Computed values

CsKZnBe$_{2}$Te$_{4}$ [C2/m] was studied in r2SCAN+rVV10, where its volume equals 30.2 Å³/atom.

barium indate (Ba$_{2}$In$_{2}$O$_{5}$) [Ima2] was studied in r2SCANh, where its volume equals 16.9 Å³/atom. In experiments on it, the volume is 16.97 Å³/atom (diffraction).

Within r2SCAN, x-C2S [P2$_{1}$/c] is found to have a volume of 14.2 Å³/atom. As measured, it has a volume of 14.02 Å³/atom (298 K, diffraction).

Within HSE06, α-titanium sesquioxide is found to have a volume of 10.5 Å³/atom. In experiments on it, the volume is 10.53 Å³/atom (diffraction).

BaSc6Te8 [P2/m] was studied in PBEsol, where its volume equals 29.4 Å³/atom.

Within PBEsol, V$_{2}$ZnN [Cmcm] is found to have a volume of 11.0 Å³/atom.

GaAl(BO3)2 [R-3] was studied in r2SCANh, where its volume equals 8.2 Å³/atom.

Within r2SCAN, MnScTi$_{2}$O$_{6}$ [R3] is found to have a volume of 10.8 Å³/atom.

Within r2SCANh, Ho$_{3}$Ga$_{5}$ [Cmcm] is found to have a volume of 20.5 Å³/atom.

Within r2SCAN+rVV10, Bi7MoO8(NO3)8 [Cm] is found to have a volume of 12.8 Å³/atom.

Re$_{3}$B$_{4}$ [Cmcm] was studied in r2SCAN, where its volume equals 9.9 Å³/atom.

Within r2SCAN+rVV10, SiSeS [P21/c] is found to have a volume of 25.0 Å³/atom.

Within r2SCAN+D4, titanium ditelluride (TiTe$_{2}$) [R3m] is found to have a volume of 28.2 Å³/atom. Experimentally, TiTe2 (P-3m1) has a volume of 26.76 Å³/atom (diffraction).

strontium fluorosilicate (SrSiF$_{6}$) [R$\bar{3}$] was studied in r2SCAN, where its volume equals 11.6 Å³/atom.

W2Sb [P4/nmm] was studied in r2SCAN, where its volume equals 19.7 Å³/atom.

MgAsTe$_{2}$Br [R$\bar{3}$m] was studied in rev-vdW-DF2, where its volume equals 27.9 Å³/atom.

Nb$_{15}$CrC$_{16}$ [Im$\bar{3}$m] was studied in r2SCAN, where its volume equals 11.2 Å³/atom.

KNaPtCuSn$_{2}$ [P2$_{1}$/c] was studied in r2SCAN, where its volume equals 22.9 Å³/atom.

Within HSE06, LaYAl$_{2}$O$_{6}$ [Pmn2$_{1}$] is found to have a volume of 10.5 Å³/atom.

YAl(BO3)2 [R-3] was studied in HSE06, where its volume equals 9.7 Å³/atom.

Within r2SCAN, Cs4CaIn2As4 [Pccm] is found to have a volume of 39.2 Å³/atom.

Cs2NaGdH2F4 [P-3m1] was studied in HSE06, where its volume equals 19.7 Å³/atom.

Within r2SCAN+rVV10, monoclinic barium bismuthate [C2/m] is found to have a volume of 16.4 Å³/atom. Measurements on BaBiO3 (C2/m) find a volume of 16.35 Å³/atom (diffraction).

CoNi$_{2}$OsRh$_{2}$Pt$_{3}$ [I4mm] was studied in r2SCAN, where its volume equals 13.4 Å³/atom.